Calculated properties

compound, space group, system, theory, remark, result, experiment
SiNb2N3, P-3m1, -, MACE-MPA-0 (machine-learned potential), -, elastic constant C44 134.9 GPa; Poisson's ratio (Hill average) 0.296; longitudinal speed of sound in a polycrystal 8.208 km/s; transverse speed of sound in a polycrystal 4.415 km/s; elastic Debye temperature 678.4 K, -
RuVBa2O6, P4/mmm, -, DFT (PBE), -, lattice constant a 4.033 Å; lattice constant c 7.873 Å; density 6.777 g/cm³; mean distance to the nearest neighbour 2.133 Å; shortest distance from O to its first shell of neighbours 1.873 Å; longest distance from O to its first shell of neighbours 2.064 Å, -
Sn2S2SeTe, P3m1, uniaxial strain ε = -1.5% along [0001], PBE+D3(BJ), -, mean transverse strain 0.206 %, -
ordered Ge0.25Si0.75O2, C2/m, "(100)-plane biaxial strain: +3%, cell clamped out of plane", rigid-ion Morse (force field), -, "energy relative to the unstrained cell 33.85 meV/atom; mean in-plane stress, positive in tension 19.68 GPa", -
Na2MgCd, P63/mmc, +3% uniaxial strain along [1-100], DFT (LDA), -, lowest optical phonon at the zone centre (negative if imaginary) 38.96 cm⁻¹, -
trigonal selenium, P3_221, uniaxial strain ε = -1.5% along [11-20], r²SCAN+rVV10, doubtful: it relaxed to a cell whose proportions differ from the given one's by over 8%, calculated smallest direct gap 1.167 eV, unstrained Se (P3221): smallest direct gap 1.95 eV (at an unstated temperature)
AlGaO3, Cm, -, DFT (PBEsol), -, shortest distance from Ga to its first shell of neighbours 1.823 Å; longest distance from Ga to its first shell of neighbours 2.048 Å, -
β-quartz germania, -, -, DFT (PBE), -, volume 17 Å³/atom, GeO2 (P42/mnm): volume 9.22 Å³/atom (diffraction)
HfBa2O4, I4/mmm, -, DFT (PBE), -, shear modulus (Hill average) 59.51 GPa; Young's modulus (Hill average) 151.1 GPa; elastic constant C11 221.5 GPa; elastic constant C12 54.85 GPa; elastic constant C13 63.01 GPa, -
ordered Ge1.5Sn1.5N4, P-6, -, DFT (PBE), without LO-TO splitting, highest zone-center phonon 818 cm-1, -
ordered CdS0.5Te0.5, P3m1, biaxially strained by +0.75% in the (0001) plane, SCAN, -, "energy relative to the unstrained cell 0.607 meV/atom; mean in-plane stress, positive in tension 0.578 GPa", -
magnesium hafnate, R3c, -, PBE+U, -, calculated band gap 5.2 eV, -
orthorhombic tridymite (silicon dioxide), C222_1, uniaxial strain ε = +2.4% along [100], DFT (PBE), -, volume 16 Å³/atom, unstrained SiO2 (C2221): volume 15.08 Å³/atom (diffraction)
NbVN2, P3m1, -, DFT (r2SCAN), -, volume 12 Å³/atom, -
SiGeC4P8, P-43m, -, hybrid DFT (HSE06), -, calculated band gap 0.0 eV, -
3R-tantalum(IV) sulfide, -, -, AM05, -, density of states within about 0.2 eV of the Fermi level 0.728 states/eV per atom; mean Fermi velocity 2.816 10⁵ m/s, -
Ti2HfCN2, P3m1, +1% biaxial strain in the (0001) plane, SevenNet-l3i5 (machine-learned potential), -, "energy relative to the unstrained cell 3.077 meV/atom; mean in-plane stress, positive in tension 4.606 GPa", -
ordered In0.5Al0.5P, P3m1, -, PET-MAD-S 1.6 (machine-learned potential), -, elastic constant C44 29.90 GPa, -
VSiCSn, P3m1, -, rev-vdW-DF2, -, formation energy 0.6 eV/atom, -
NaCl-type lithium hydride, -, -, PBE+D3(BJ), -, volume 7 Å³/atom, volume 8.45 Å³/atom (diffraction)
Ni3Fe2Mn, P4/mmm, -, MEAM (force field), without LO-TO splitting, highest zone-center phonon 267 cm-1, -
NiRuGe2, P2_1, -, DFT (r2SCAN), -, volume 13 Å³/atom, -
ordered Zr0.5Ti0.5O2, Cmmm, "(100)-plane biaxial strain: -2.4%, cell clamped out of plane", DFT (PBE), without LO-TO splitting, highest zone-center phonon 818 cm-1, "unstrained Zr0.5Ti0.5O2 (zirconium titanate, Zr/Ti disordered, Pbcn): highest zone-centre phonon 790 cm⁻¹ (powder, Raman spectroscopy)"
PbRbIClBr, Pmmm, -, PET-MAD-S 1.6 (machine-learned potential), -, lowest optical phonon at the zone centre (negative if imaginary) -48.43 cm⁻¹, -
ordered Al2S1.5Se1.5, P2/m, "uniaxial [100] strain of +1.5%, laterally clamped", PBE+D3(BJ), -, "energy relative to the unstrained cell 1.901 meV/atom; uniaxial stress, positive in tension 2.106 GPa", -
TmZn, Pm-3m, -, DFT (LDA), without LO-TO splitting, highest zone-center phonon 146 cm-1, -
Pd3LaB, Pm-3m, -, DFT (PBEsol), -, density of states within about 0.2 eV of the Fermi level 0.882 states/eV per atom, -
MgSiNSb, P3m1, uniaxial strain ε = -1% along [0001], LDA (VWN), -, calculated band gap 0.2 eV, -
HgCdSeTe, Pmm2, -, DFT (r2SCAN), -, calculated band gap 0.0 eV, -
NbTaO5, Pm, biaxially strained by -1.2% in the (010) plane, SevenNet-0+D3(BJ) (machine-learned potential), -, volume 14 Å³/atom, -
NiCoSi, F-43m, -, DFT (LDA), doubtful, density of states within about 0.2 eV of the Fermi level 0.921 states/eV per atom, -
HfSiO4, I41md, at 15 GPa, HSE06@PBE, -, calculated smallest direct gap 5.406 eV, -